First-principles data

Mg9LaRh3 (P-1, No. 2), neutral Rh vacancy (next to 10 Mg), 26 atoms per supercell / MS-B86bl / near-Fermi-level density of states (DOS, window half-width ≈ 0.4 eV): 0.614 states/eV per atom
Ba3SiI2 (Fddd), (010) surface, 3.5 Å film / DFT (PBEsol) / surface energy γ: 0.34 J m⁻²
NaCl-type hafnium monocarbide, Pd dopant on a Hf site, 6.25% Pd substitution / optB88-vdW / near-Fermi-level density of states (DOS, window half-width ≈ 0.4 eV): 0.163 states/eV per atom
Mo2AlC (R3m), Mn substituting for Mo (site 2 of 2), 1 in 14 / hybrid DFT (HSE06) (remark: doubtful) / energy of substitution: 0.32 eV
PtPdTe4, (110)-cut slab, around 12 Å in thickness, indices relative to the ordered structure's axes / HSEsol / calculated energy gap: 0.00 eV
LuTeH (P-6m2), (11-20) surface, 3.9 Å film / hybrid DFT (HSE06) / electron affinity (EA): 4.65 eV
KAuCl2 (C2/m, No. 12), (100)-oriented surface, 8.1 Å thick layer / HISS+SOC / calculated energy gap: 5.55 eV
NbPt2 (Immm), Sb substituting for Pt, 1 in 18 / DFT (PBEsol) (remark: doubtful) / energy of substitution: 1.29 eV
ordered Hf0.5Zr0.5Zn2, (100)-cut slab, ~8 Å slab cut parallel to {11-20} of the hexagonal parent structure, with Hg occupying the outermost Zn sites / vdW-DF3-opt2 / near-Fermi-level density of states (DOS, window half-width ≈ 0.2 eV): 0.760 states/eV per atom
Ag14GaGe (Amm2, No. 38), neutral N in an interstitial position, 32 atoms per supercell / DFT (PBEsol) / near-Fermi-level density of states (DOS, window half-width ≈ 0.4 eV): 0.277 states/eV per atom
La3Sc3As2S (Cm, No. 8) / BEEF-vdW / cell volume per atom: 25.9 A^3/atom
spinel CuInSnS4 (Imma, No. 74), As dopant on a S site (next to 1 Cu, 2 In and 1 Sn), 1 of 16 replaced / DFT (r2SCAN) / calculated maximum gap around the Fermi energy: 0.374 eV / calculated energy gap between occupied and unoccupied states: 0.000 eV [experiment: undoped CuInSnS4 (alloy, Fd-3m): band gap = 1.58 eV (80 K, photoluminescence)]
Ca4YIn5 (P4/mmm, No. 123), (110)-oriented surface, 5.4 Å thick layer / HISS / near-Fermi-level density of states (DOS, window half-width ≈ 0.2 eV): 0.679 states/eV per atom
Fe2Ga3 (P-3m1), (0001) surface, 14.6 Å film / HSEsol / net spin moment: 1.07 μB/atom
Cu2Al3 (P-3m1) / DFT-LDA / near-Fermi-level density of states (DOS, window half-width ≈ 0.4 eV): 0.274 states/eV per atom
perovskite yttrium scandate, Re dopant on a Sc site, 1 of 8 replaced / hybrid DFT (HSE06) / energy of substitution: 7.49 eV
vanadium dioxide (VO2) (Cmcm, No. 63), (110)-oriented surface, 9.3 Å thick layer / WC / net spin moment: 0.33 μB/atom
Nb2CN (P-6m2, No. 187), neutral Nb vacancy (next to 6 N), 32-atom supercell, elemental reference states / SOGGA (remark: doubtful: it includes the strain energy of another functional's geometry) / formation energy: 3.81 eV
Ca2MgNi2 (Immm, No. 71), (100)-oriented surface, 10.3 Å thick layer / r2SCAN+rVV10 / work function φ: 3.11 eV
V3Co4Ga (Fmmm, No. 69) / GAM / near-Fermi-level density of states (DOS, window half-width ≈ 0.4 eV): 0.820 states/eV per atom / spin polarisation in the vicinity of the Fermi level: 61.81 % / highest spin magnetic moment among all atomic sites: 1.303 μ_B
Ti4BiN2S (P-6m2), (11-20) surface, 8.0 Å film / DFT (r2SCAN) / average nearest-neighbor distance: 2.195 Å / slab thickness d between the centres of the outermost atoms: 7.734 Å / smallest interatomic separation: 1.963 Å
Pd5Sn (R32) / HISS+SOC / calculated energy gap: 0.00 eV
ordered Sn0.6Ge0.4Se2 (P-3m1, No. 164), In dopant on a Sn site (site 2 of 2), 1 of 9 replaced / hybrid DFT (HSE06) / near-Fermi-level density of states (DOS, window half-width ≈ 0.4 eV): 0.271 states/eV per atom
La3YAu4Ge4 (C2/m, No. 12) / DFT (PBEsol) / enthalpy of formation: -0.89 eV atom⁻¹
Mg2Ta2Ir3 (R-3m, No. 166), neutral Ir vacancy (14-fold site), 28-atom supercell, elemental reference states / r2SCAN+SOC (remark: doubtful: it includes the strain energy of another functional's geometry) / formation energy: 1.82 eV
Cr5Ir (P4/mmm, No. 123), (110)-oriented surface, 6.0 Å thick layer / optB88-vdW (remark: doubtful) / near-Fermi-level density of states (DOS, window half-width ≈ 0.2 eV): 1.163 states/eV per atom / spin polarisation in the vicinity of the Fermi level: 18.06 % / highest spin magnetic moment among all atomic sites: 1.915 μ_B
SrPbSe2 (R-3m, No. 166), (11-20)-oriented surface, 4.4 Å thick layer / hybrid DFT (HSE06) / surface energy γ: 0.35 J m⁻²
ordered CdS0.375Se0.625 (P3m1, No. 156), neutral Se self-interstitial, 48-atom supercell, elemental reference states / SCAN+rVV10 (remark: doubtful: it includes the strain energy of another functional's geometry) / formation energy: 1.31 eV
Pt3ZnPbSb (Amm2) / DFT (PBEsol) / enthalpy of formation: -0.32 eV atom⁻¹
TiMo3Se2Te6 (P3m1, No. 156) / DFT-LDA / near-Fermi-level density of states (DOS, window half-width ≈ 0.4 eV): 0.303 states/eV per atom
Fe2PtNi4 (Cm, No. 8), (010)-oriented surface, 3.9 Å thick layer / hybrid DFT (HSE06) (remark: doubtful: it includes the strain energy of another functional's geometry) / surface energy γ: 1.94 J m⁻²
Ag8Al (I4/mmm, No. 139), (100)-oriented surface, 4.3 Å thick layer / r2SCAN+D4 / calculated energy gap: 0.00 eV